Simulation summary

LaAg2AlPb (I4mm, no. 107), I4mm-type order, 100% pairs of dissimilar atoms by r²SCAN => formation energy from the elements -0.38 eV atom⁻¹
TaSbRh6 (P4/mmm, no. 123), uniaxially strained by -1.2% along [110] by r²SCAN+D3(BJ)-ATM+SOC => calculated bandgap energy 0.00 eV
Cu4Ag2Al9 (C2/m, no. 12), uniaxially strained by -0.75% along [010] by CHGNet 0.3.0 (machine-learned potential) => E_strain 0.180 meV atom⁻¹, uniaxial stress (+ tensile, − compressive) -0.531 GPa
CoFe2Ni9 (P4/mmm), on the lattice of CoPd2Ni9 by r²SCAN => D(E) averaged from about 0.4 eV below to about 0.4 eV above E_F 0.811 states/eV per atom, spin polarisation in the vicinity of the Fermi level -64.38 %, largest local magnetic moment (spin contribution) 3.190 Bohr magnetons
Ba2LaTaO6 (R-3, no. 148), -1.5% biaxial strain in (11-20), no Poisson relaxation by HSE (remark: doubtful: the cells may differ in a second way, such as a distortion that only some of them made, so their differences needn't come from the stated change) => calculated bandgap energy 5.17 eV
C6H12N2O8 (P-1) by r²SCAN+D3(BJ) => atomic volume 8.6 Å^3/atom; vs measured: volume = 8.99 Å³/atom (120 K, diffraction)
IrSnTe4 (P2/m), P2/m order with 67% unlike pairs by HSE => D(E) averaged from about 0.4 eV below to about 0.4 eV above E_F 0.309 states/eV per atom
C7H6ClNO2 (P-1, no. 2), at a pressure of 4.5 GPa by optB86b-vdW => calculated bandgap energy 3.24 eV
RuPtCuAl (F-43m, no. 216) by rVV10 => lowest zone-center optical phonon frequency (negative if imaginary) 117.5 cm⁻¹
L10 CoPt (P4/mmm) by GGA-PBEsol => net magnetic moment μ 1.10 μB per atom; vs measured: net moment = 1.2 μB/atom
Sr4ZnCdPb4O2S12 (P-4, no. 81) by GGA-PBEsol => isotropic shear modulus μ (Hill approximation) 17.31 GPa, VRH Young's modulus 45.45 GPa, c11 63.14 GPa, c12 34.71 GPa, c13 23.26 GPa
BaTiF6 (R-3m) by r²SCAN => calculated E_g^dir 5.113 eV